Computed values

As measured, undoped LuVO4 (I41/amd) has a band gap of 3.79 eV (normal-incidence reflectance maximum). Calculations on Ir substituting for V in scheelite-type LuVO4 in I41/a (1 in 4) with r²SCAN+D3(BJ)-ATM yield a calculated largest Eg near the Fermi energy of 0.626 eV and a calculated E_LUMO − E_HOMO of 0.626 eV.
With HSE06+D3(BJ), we obtain for molybdenum incorporated on the tungsten sublattice (Mo_W) (next to 5 S and 1 Te) in W3S4Te2 in Cm, monoclinic (1 in 9) a calculated largest Eg near the Fermi energy of 1.309 eV and a calculated E_LUMO − E_HOMO of 1.309 eV.
With PBEsol, we obtain for aluminum incorporated on the zinc sublattice (Al_Zn) in ZnSiN2 in I-42d, tetragonal (1 in 8) a calculated largest Eg near the Fermi energy of 3.047 eV and a calculated E_LUMO − E_HOMO of 0.000 eV.
Calculations on neutral antisite sulfur on the lead sublattice (S_Pb) (site 2 of 2) in Pb3Sn3S4Se2 in P-1, triclinic (36-atom cell) with HISS yield a calculated largest Eg near the Fermi energy of 0.773 eV and a calculated E_LUMO − E_HOMO of 0.773 eV.